First-principles data

Q: What does AM05 give for rock-salt ZrN (Fm-3m)?
A: The average DOS within approximately ±0.2 eV of the Fermi level is 0.325 states/eV per atom, the average Fermi velocity is 10.39 10⁵ m/s, the Hill-averaged shear modulus GH is 163.5 GPa, the VRH Young's modulus is 407.9 GPa, the elastic stiffness constant C11 is 592.0 GPa and the elastic stiffness constant C12 is 107.9 GPa.
Experiment gives it a shear modulus of 160 GPa, a Young's modulus of 510 GPa (fcc), a C11 of 471 GPa (295 K, neutron scattering) and a C12 of 88 GPa (rock salt).

Q: What does optB86b-vdW give for an isolated sheet of TaMoS4 (strained -0.8% along both in-plane axes)?
A: The average DOS within approximately ±0.2 eV of the Fermi level is 0.473 states/eV per atom.

Task: estimate the LDA result for NiCu2Al (#166).
Answer: average DOS within approximately ±0.2 eV of the Fermi level 0.601 states/eV per atom and average Fermi velocity 4.416 10⁵ m/s

Task: estimate the r2SCAN result for thallium phosphide (TlP) (#221).
Answer: average DOS within approximately ±0.2 eV of the Fermi level 0.631 states/eV per atom

Task: estimate the PBEsol result for Fe3CoPd2 (P3m1) (on the lattice of Fe3CoMn2).
Answer: average DOS within approximately ±0.2 eV of the Fermi level 1.325 states/eV per atom, spin polarization P close to the Fermi level 10.15 % and largest local magnetic moment (spin contribution) 1.792 Bohr magnetons

Q: What does LDA give for ordered NiSi0.25Ge0.75 (#6)?
A: The average DOS within approximately ±0.2 eV of the Fermi level is 0.283 states/eV per atom.

Task: estimate the PBEsol result for fluorite-type AuIn2.
Answer: average DOS within approximately ±0.2 eV of the Fermi level 0.347 states/eV per atom, average Fermi velocity 11.42 10⁵ m/s and melting point 719.8 K
Experimentally, it has a melting point of 814 K.

Q: What does rev-vdW-DF2 give for ordered Hf0.25Zr0.75N (#12)?
A: The average DOS within approximately ±0.2 eV of the Fermi level is 0.309 states/eV per atom.